Computed values

crystal  symmetry  system  functional  result  observed
intermetallic Lu2Hf3  Cmcm, no. 63  compare: mixture  RPBE  RPBE equilibrium volume 25.67 Å3/atom; formation energy computed using the RPBE functional 0.033 eV per atom  -
lanthanum silver antimonide La5Ag2Sb  I4/mcm, no. 140  compare: mixture  RPBE  RPBE equilibrium volume 32.40 Å3/atom; formation energy computed using the RPBE functional -0.434 eV per atom; maximum local magnetic moment (RPBE) 0.00 μ_B  -
Fe4BAs2  I4/mcm, no. 140  compare: mixture  RPBE  RPBE equilibrium volume 12.36 Å3/atom; formation energy computed using the RPBE functional -0.120 eV per atom; maximum local magnetic moment (RPBE) 2.05 μ_B  -
barium scandium indium telluride BaSc6In7Te14  R-3, no. 148  compare: mixture  RPBE  RPBE equilibrium volume 33.87 Å3/atom; formation energy computed using the RPBE functional -0.860 eV per atom  -
barium iron oxide BaFeO4  Pnma, no. 62  compare: mixture  RPBE  RPBE equilibrium volume 16.88 Å3/atom; formation energy computed using the RPBE functional -1.676 eV per atom; maximum local magnetic moment (RPBE) 1.18 μ_B  volume = 15.08 Å³/atom (diffraction)
hafnium mercury nitride Hf3Hg2N2  R-3m, no. 166  compare: mixture  RPBE  RPBE equilibrium volume 16.54 Å3/atom; formation energy computed using the RPBE functional -0.757 eV per atom  -
FeSi-type OsSi  P213  compare: mixture  RPBE  RPBE equilibrium volume 13.90 Å3/atom; formation energy computed using the RPBE functional -0.331 eV per atom  volume = 13.22 Å³/atom (diffraction), formation enthalpy = -65.2 kJ/mol (298 K)
V48Ga15BC16  Pmm2, no. 25  compare: mixture  RPBE  RPBE equilibrium volume 12.35 Å3/atom; formation energy computed using the RPBE functional -0.399 eV per atom  -
scandium hafnium tungsten carbide Sc6Hf2WC8  P-31m, no. 162  compare: mixture  RPBE  RPBE equilibrium volume 13.43 Å3/atom; formation energy computed using the RPBE functional -0.498 eV per atom  -
hafnium titanium oxide HfTi2O6  Fddd, no. 70  compare: mixture  RPBE  RPBE equilibrium volume 12.83 Å3/atom; formation energy computed using the RPBE functional -3.001 eV per atom  -
intermetallic LiRh3Ga2  P-3m1, no. 164  compare: mixture  RPBE  RPBE equilibrium volume 13.75 Å3/atom; formation energy computed using the RPBE functional -0.621 eV per atom  -